CaCrO4 in I41/amd (+1.5% biaxial strain in the (001) plane, other dimensions held) was studied in mBJ (remark: doubtful), where its reciprocal of the direction-averaged inverse hole effective mass equals 7.274 mₑ. Within PBEsol, Cu2ZnSiO4 in P-3m1 is found to have a cell parameter a of 2.896 Å, a length of lattice vector c of 11.65 Å, a D_calc of 5.586 g/cm^3 and an average nearest-neighbor distance ⟨d_NN⟩ of 1.846 Å. Within PBEsol, platinum silver hydride (PtAg2H2) in Immm, no. 71 is found to have a maximum first-shell bond length around platinum of 1.681 Å. Ge2SbGaTe5 in P3m1, no. 156 was studied in TPSS, where its electronic density of states near the Fermi level (within about 0.2 eV) equals 0.271 states/eV per atom. A 2D sheet of carbon (-1.5% uniaxial strain along a shortest lattice vector) was studied in LCBOP (force field), where its lowest optical-branch frequency at the BZ center (negative for an imaginary mode) equals 816.0 cm-1. Within PBEsol, AuIn3 in P63/mmc is found to have a formation energy of -0.03 eV per atom. Hg4SSeTe2 in P3m1, no. 156 (on the lattice of Cd4SSeTe2) was studied in B3LYP (remark: doubtful: the k-mesh, or the interpolation on it, may be too coarse), where its calculated min. direct gap equals 0.410 eV. Within rev-vdW-DF2, barium tin titanium oxide (Ba2SnTiO6) in Amm2, no. 38 (+1% uniaxial strain along [001]) is found to have a calculated VBM–CBM gap of 2.15 eV. Within PBEsol, B2 iron rhodium is found to have a net magnetic moment μ of 2.10 Bohr magnetons per atom. When it is measured, the saturation moment per atom is 1.85 μB (CsCl-type, polycrystal, 52.0 at.% Rh; high-temperature ferromagnetic phase, extrapolated to 0 K, magnetization). Within PBE, fcc platinum is found to have a bulk modulus B of 250 GPa. In experiments on it, the bulk modulus is 276.4 GPa (300 K, Vinet fit, shock compression). Within PBE, rutile molybdenum dioxide in P4_2/mnm, no. 136 is found to have a spin polarization around the Fermi energy of 42.67 % and a largest local spin magnetic moment μ_spin of 1.648 μ_B. ScBN2 in R3m was studied in PBEsol (remark: doubtful: the cell is unstable against strain in DFT), where its elastic tensor component C11 equals 124.2 GPa, its elastic tensor component C12 equals 217.8 GPa, its elastic tensor component C13 equals 125.0 GPa, its elastic tensor component C33 equals 522.4 GPa and its elastic tensor component C44 equals -193.7 GPa. potassium scandium hafnium oxide (KScHf2O6) in Amm2, no. 38 was studied in MACE-MPA-0 (machine-learned potential), where its bulk modulus B equals 133 GPa. scandium indium gallium oxide (ScInGa2O6) in R3, no. 146 (at 12 GPa) was studied in PBEsol, where its cell volume per atom equals 10.2 Å³/atom. Within PBEsol, BaCaAsI in Pmm2, no. 25 (on the lattice of BaCaPI) is found to have a reciprocal of the direction-averaged inverse hole effective mass of 1.035 mₑ. Within PBEsol, ZnMnS2 in R3m (remark: not the ground state) is found to have a cell volume per atom of 20.2 Å³/atom. Within PBE, lead metastannate in P4mm, no. 99 (on the lattice of PbTiO3) (remark: doubtful: it relaxed to a cell whose proportions differ from the given one's by over 8%) is found to have a lowest optical-branch frequency at the BZ center (negative for an imaginary mode) of 65.89 cm-1. ordered AlP0.5Sb0.5 in P-4m2, no. 115 (+2.4% uniaxial strain along [100], other dimensions held) was studied in HSE06, where its calculated min. direct gap equals 1.095 eV. 1T-platinum ditelluride was studied in rev-vdW-DF2, where its lowest optical-branch frequency at the BZ center (negative for an imaginary mode) equals 106.9 cm-1. Within PBEsol, ordered Hf0.25Zr0.75Si in Pmmm, no. 47 is found to have a D_calc of 6.753 g/cm^3, an average nearest-neighbor distance ⟨d_NN⟩ of 2.729 Å, a cell parameter a of 3.882 Å, a length of lattice vector b of 4.651 Å, a length of lattice vector c of 7.689 Å and an avg. NN distance at the Zr site (12 neighbors) of 2.927 Å. Within PBE, Rb2ScAgBr6 in P4/mmm (P4/mmm order with 33% unlike pairs) is found to have a ΔE relative to the Fm-3m configuration of 41.81 meV per atom. calcium magnesium arsenide (CaMg2As2) in P-3m1, no. 164 was studied in RPBE, where its cell volume per atom equals 24.8 Å³/atom. When it is measured, the volume is 23.26 Å³/atom (diffraction). Within r²SCAN, Sr3MgCrO6 in C2/c is found to have a largest local spin magnetic moment μ_spin of 2.000 μ_B. 8H-zinc sulfide was studied in PET-OMAD-S (machine-learned potential), where its cell volume per atom equals 19.2 Å³/atom. In experiments on it, the volume is 19.71 Å³/atom (8-layer polytype, diffraction).